AlAg2BTe2Se2 in C2 by TASK (remark: doubtful) => direction-averaged hole mass m_h (harmonic mean) 0.736 m₀
ordered In0.2Ga0.8P0.6As0.4 in R3m by PBE0 => cell volume per atom 22.4 A^3/atom
In2Cu2S3O in Cm by DFT-r2SCAN => E_form -0.66 eV/atom
TaSnS3Se in P3m1 by rVV10 (remark: without LO-TO splitting) => highest phonon wavenumber at q = 0 (without LO–TO splitting) 333 cm^-1
SrCa3SiGeO8 in C2 by HISS => CBM effective mass 0.45 m₀
Ag2BrI3 in Pm by rVV10 => cell volume per atom 33.1 A^3/atom
Zr2MoRh in Fm-3m by PET-OMAD-S (machine-learned potential) => Hill shear modulus 55.04 GPa, Young's modulus E in the Hill approximation 147.8 GPa, elastic constant C11 272.0 GPa, elastic constant C12 97.93 GPa, elastic constant C44 40.16 GPa, Voigt-Reuss-Hill Poisson ratio ν_VRH 0.342
BeCaBaN2 in Cmcm by DFT-HSE06 => E_form -0.75 eV/atom
VZn2N3 in Cmc2_1 by DFT-HSE06 => theoretical min. direct gap 2.530 eV; vs measured: VZn2N3 (alloy, P63mc): band gap 2.15 eV (film, optical transmittance edge)
YNiB2 in Amm2 by PBEsol+SOC => density of states N(E) averaged over approximately E_F ± 0.4 eV 0.562 states/eV per atom
ordered Mg0.5Zn0.5Se in R-3m, -2.4% (10-10) biaxial strain by DFT (LDA) => strain energy E_s 11.20 meV per atom, mean in-plane normal stress in the tension-positive convention -4.032 GPa
CuAg2AsS4 in I-4 by PET-OMAD-S (machine-learned potential) => compression modulus 69 GPa
Al4AgCu3Ta4 in P2/m by DFT-PBEsol => density of states N(E) averaged over approximately E_F ± 0.4 eV 0.579 states/eV per atom, Hill shear modulus 107.9 GPa, Young's modulus E in the Hill approximation 269.8 GPa, frequency of the highest optical mode at Γ in the computed cell 503.0 cm^-1, excess enthalpy over a mechanical mixture of Imma TaCuAl and Imma TaAgAl 5.145 meV per atom, Voigt-Reuss-Hill Poisson ratio ν_VRH 0.250
scheelite-type ZrGeO4, +0.75% (001) biaxial strain by DFT-PBEsol (remark: without LO-TO splitting) => highest phonon wavenumber at q = 0 (without LO–TO splitting) 754 cm^-1; vs measured: unstrained ZrGeO4 (I41/a): highest zone-centre phonon 802 cm⁻¹ (powder, Raman spectroscopy)
Pt8NiFe in P2/m by EAM (force field) => polycrystalline transverse sound velocity 1.824 km s⁻¹, Θ_D (elastic) 253.3 K
ZnWN2 in P63/mmc, -0.75% biaxial strain in the (10-10) plane by DFT-r2SCAN => cell volume per atom 9.8 A^3/atom
Al4Ru5Nb in P4/mmm by DFT-PBEsol => density of states N(E) averaged over approximately E_F ± 0.2 eV 0.610 states/eV per atom, Hill shear modulus 112.9 GPa, Young's modulus E in the Hill approximation 289.8 GPa, elastic constant C11 360.1 GPa, elastic constant C12 151.6 GPa, elastic constant C13 155.2 GPa
In5N2As3 in I-4m2 by optB88-vdW => cell volume per atom 23.6 A^3/atom
KSbTe2 in R3m by DFT-r2SCAN => cell volume per atom 36.1 A^3/atom
KBrF2 in C2/m by RS-DDH => theoretical energy gap 7.02 eV
InAl2NAs2 in Cm, at 8 GPa by DFT-r2SCAN (remark: without LO-TO splitting) => highest phonon wavenumber at q = 0 (without LO–TO splitting) 691 cm^-1
In3AsN2 in Cmc2_1 by DFT-PBEsol => E_form 0.01 eV/atom
SnNb2 in Cmmm, with the lattice vectors of Hf2Sn by DFT-HSE06 => theoretical energy gap 0.00 eV
ordered CdS0.75Te0.25 in Cm by r²SCAN+rVV10 => cell volume per atom 27.2 A^3/atom